Simulation summary

GdF3 (Pnma), (100) surface, 9.8 Å film
functional: DFT-r2SCAN
maximum site-projected spin moment: 6.933 Bohr magnetons

(11$\bar{2}$0)-oriented RuCo$_{2}$Ag surface (P3m1), 7.9 Å thick layer
functional: DFT-HSE06
calculated E$_{gap}$: 0.00 eV

LiAgGa$_{2}$Se$_{4}$ (I$\bar{4}$), I incorporated on the Se sublattice, 1 out of 20
functional: DFT-HSE06
calculated largest gap near E$_{F}$: 2.109 eV
calculated electronic gap between occupied and empty levels: 0.000 eV
measured: undoped Li0.5Ag0.5GaSe2 (alloy, I-42d): band gap = 2.2 eV

Ca2GeS4 (Fddd), (001) surface, 3.8 Å film
functional: SevenNet-l3i5 (machine-learned potential)
surface energy per unit area: 0.42 J m-2